Computed values

Q: What does PBEsol give for MgAuAs in P63mc?
A: The volume is 19.1 Å3/atom.

Q: What does PET-MAD-S 1.6 (machine-learned potential) give for GaN in R3m (+0.8% (0001) biaxial strain)?
A: The volume is 11.5 Å3/atom.
Experiment gives unstrained GaN (P63mc) a volume of 11.52 Å³/atom (diffraction).